{"formula": "Ba4Zr3PbO12", "sg": "Im-3m, no. 229", "case": "+0.8% uniaxial strain along [111]", "xc": "SevenNet-l3i5 (machine-learned potential)", "mean atomic volume [Å3/atom]": 16}
{"formula": "HfPtNi2", "sg": "P4/mmm, no. 123", "xc": "SevenNet-0 (machine-learned potential)", "mean atomic volume [Å3/atom]": 14}
{"formula": "fluorite-type GeO2", "xc": "LDA", "mean atomic volume [Å3/atom]": 9, "experiment": "GeO2 (P42/mnm): volume 9.22 Å³/atom (diffraction)"}
{"formula": "HfSn4S6Se4", "sg": "P3m1, no. 156", "case": "-0.75% biaxial strain in the (0001) plane", "xc": "r2SCAN+D3(BJ)-ATM", "mean atomic volume [Å3/atom]": 24}
{"formula": "HfMn3CuZn", "sg": "R3m, no. 160", "xc": "vdW-DF2", "mean atomic volume [Å3/atom]": 14}
{"formula": "Au3PS4", "sg": "P-43m, no. 215", "xc": "PBEsol", "mean atomic volume [Å3/atom]": 21}
{"formula": "AlB2N3", "sg": "Cm", "xc": "r2SCAN+rVV10", "mean atomic volume [Å3/atom]": 9}
{"formula": "1T-CrTe2", "xc": "rVV10", "mean atomic volume [Å3/atom]": 27}
{"formula": "CrCuTe4", "sg": "P2/m, no. 10", "case": "-3% biaxial strain in the (100) plane", "xc": "MACE-MPA-0 (machine-learned potential)", "mean atomic volume [Å3/atom]": 26}
{"formula": "MoPt2Al", "sg": "P4/mmm, no. 123", "xc": "LDA", "mean atomic volume [Å3/atom]": 14}
{"formula": "KNa2BiBr6", "sg": "R3", "case": "+0.8% biaxial strain in the (0001) plane", "xc": "PBEsol", "mean atomic volume [Å3/atom]": 34}
{"formula": "SnPtS2TeSe", "sg": "C2/m, no. 12", "case": "-2.4% uniaxial strain along [010]", "xc": "rVV10", "mean atomic volume [Å3/atom]": 25}
{"formula": "Zn3SSe2", "sg": "I-4m2, no. 119", "xc": "PET-MAD-S 1.6+D3(BJ) (machine-learned potential)", "mean atomic volume [Å3/atom]": 21}
{"formula": "ScNiGe", "sg": "P-62m, no. 189", "xc": "r2SCAN", "mean atomic volume [Å3/atom]": 15}
{"formula": "Ir2InCd", "sg": "P4/mmm, no. 123", "xc": "r2SCAN", "mean atomic volume [Å3/atom]": 17}
{"formula": "AgTl2AlF6", "sg": "Fm-3m", "xc": "PET-MAD-S 1.6 (machine-learned potential)", "mean atomic volume [Å3/atom]": 15}
{"formula": "CdAl2Te4", "sg": "P-42m", "xc": "r2SCAN", "mean atomic volume [Å3/atom]": 33}
{"formula": "ordered Ga0.2Al0.8As", "sg": "R3m, no. 160", "xc": "GFN1-xTB (tight binding)", "mean atomic volume [Å3/atom]": 22}
{"formula": "Cu3N", "sg": "P6_322, no. 182", "xc": "PBEsol", "mean atomic volume [Å3/atom]": 11, "experiment": "Cu3N (Pm-3m): volume 13.87 Å³/atom (diffraction)"}
{"formula": "SnSTe", "sg": "C2/m, no. 12", "xc": "rVV10", "mean atomic volume [Å3/atom]": 29}
{"formula": "BeO", "sg": "F-43m", "xc": "PBEsol", "mean atomic volume [Å3/atom]": 7, "experiment": "BeO (P63mc): volume 6.90 Å³/atom (diffraction)"}
{"formula": "HfTa2N", "sg": "P4/nmm, no. 129", "case": "at 2 GPa", "xc": "r2SCAN", "mean atomic volume [Å3/atom]": 15}
{"formula": "Ba2CdC3N6", "sg": "C2/m", "xc": "BLYP", "mean atomic volume [Å3/atom]": 19}
{"formula": "CdHgZnSe3", "sg": "Imm2, no. 44", "xc": "Stillinger-Weber (force field)", "mean atomic volume [Å3/atom]": 26}
{"formula": "SnGeSi", "sg": "P3m1, no. 156", "xc": "r2SCAN", "mean atomic volume [Å3/atom]": 26}
{"formula": "CuZn2Al", "sg": "Pmmn, no. 59", "xc": "SG4", "mean atomic volume [Å3/atom]": 14}
{"formula": "NaMoTl2F6", "sg": "Fm-3m, no. 225", "xc": "r2SCAN+rVV10", "mean atomic volume [Å3/atom]": 16, "experiment": "volume 16.17 Å³/atom (diffraction)"}
{"formula": "AlP", "sg": "P4_2/mnm, no. 136", "case": "+3% biaxial strain in the (100) plane", "xc": "r2SCAN+D3(BJ)-ATM", "mean atomic volume [Å3/atom]": 22}
{"formula": "YAuZn2Ge", "sg": "I4mm, no. 107", "xc": "PET-OMat-S (machine-learned potential)", "mean atomic volume [Å3/atom]": 19}
{"formula": "BaPdAgZn", "sg": "R3m", "xc": "HSE06", "mean atomic volume [Å3/atom]": 25}
{"formula": "AgCu2VSe4", "sg": "P-42m", "xc": "HISS+SOC", "mean atomic volume [Å3/atom]": 25}
{"formula": "YZr2N3", "sg": "I4/mmm", "case": "-1% biaxial strain in the (001) plane", "xc": "AM05", "mean atomic volume [Å3/atom]": 12}